pyromorphite (Pb5(PO4)3Cl): calculated and measured properties

Volume. In the lab it is 15.14 Å³/atom (diffraction), 15.14 Å³/atom (diffraction) and 15.09 Å³/atom (diffraction). Calculations give 14.34 Å³/atom with DFT (LDA), 15.49 Å³/atom with DFT-HSE06, 15.15 Å³/atom with r2SCANh, 15.3 Å³/atom with revPBE+D3, 16.59 Å³/atom with BLYP, 16.88 Å³/atom with RPBE, 15.88 Å³/atom with DFT-PBE, 15.45 Å³/atom with PBE0, 15.16 Å³/atom with r2SCAN+D4, 14.97 Å³/atom with DFT-PBEsol, 15.2 Å³/atom with DFT-r2SCAN, 14.95 Å³/atom with r2SCAN+D3, 14.88 Å³/atom with r2SCAN+rVV10 and 14.81 Å³/atom with HSE06+D3.

Lattice constant a. Experiment gives 9.976 Å (pyromorphite), 9.977 Å (apatite), 9.99 Å (apatite) and 9.97 Å (pyromorphite). Calculations give 10.04 Å with DFT-r2SCAN, 9.838 Å with DFT (LDA), 10.03 Å with r2SCANh, 10.05 Å with PBE+D3, 9.948 Å with HSE06+D3, 10.03 Å with r2SCAN+D4, 9.962 Å with HSEsol, 10.11 Å with PBE0, 10.43 Å with RPBE, 10.21 Å with DFT-PBE, 9.99 Å with DFT-PBEsol, 10.12 Å with DFT-HSE06, 9.975 Å with r2SCAN+D3 and 10.06 Å with revPBE+D3.